{"formula": "GaS", "case": "two-dimensional (2D) nanosheet", "xc": "r²SCAN+D3(BJ)", "E_vac − E_CBM [eV]": 3.73}
{"formula": "Mn2Co2SbAs", "sg": "P-4m2", "case": "1 + 1 superlattice", "xc": "DFT-r2SCAN", "remark": "doubtful: it includes the strain energy of another functional's geometry", "E_form [eV/atom]": -0.22}
{"formula": "In2AsP", "sg": "P-4m2, No. 115", "xc": "DFT-PBE", "cell volume per atom [Å³ per atom]": 28.0}
{"formula": "AgCoEuBaAs2", "sg": "Pmm2, No. 25", "case": "(1,1) superlattice", "xc": "DFT-PBEsol", "ρ_calc [g cm⁻³]": 7.191, "average nearest-neighbor distance [angstrom]": 2.658, "lattice parameter a [angstrom]": 4.210, "unit cell dimension b [angstrom]": 4.514, "unit cell dimension c [angstrom]": 7.363, "average distance from Ba to its 12 nearest neighbors [angstrom]": 3.310}
{"formula": "AgAu", "sg": "P3m1", "case": "4 + 4 superlattice", "xc": "DFT-PBE", "cell volume per atom [Å³ per atom]": 18.1}
{"formula": "CoI2", "case": "two-dimensional (2D) nanosheet", "xc": "DFT (LDA)", "work function φ [eV]": 4.76}
{"formula": "WMoS3Se", "sg": "P3m1, No. 156", "case": "(1,1) superlattice", "xc": "PBE+D3(BJ)", "cell volume per atom [Å³ per atom]": 17.9}
{"formula": "CdPb3Se2S2", "sg": "R3m, No. 160", "case": "(2,2) superlattice", "xc": "DFT-PBEsol", "harmonic mean of the directional hole effective masses [m₀]": 0.251}
{"formula": "GaInAg2Se4", "sg": "I-4, No. 82", "case": "(3,3) superlattice", "experiment": "AgGa0.5In0.5Se2 (alloy, I-42d): band gap = 1.4 eV (optical transmission edge)", "xc": "DFT-PBE", "calculated energy gap [eV]": 0.16}
{"formula": "diamond cubic Si", "sg": "Fd-3m, No. 227", "experiment": "volume = 20.02 Å³/atom (diffraction)", "xc": "Tersoff (force field)", "cell volume per atom [Å³ per atom]": 20.0}
{"formula": "Bi2Se2Te", "case": "sheet", "xc": "PBE+rVV10L", "IP [eV]": 5.92}
{"formula": "InAlPBr", "sg": "Pm, No. 6", "case": "(2,2) superlattice", "xc": "revPBE+D3(BJ)", "cell volume per atom [Å³ per atom]": 24.3}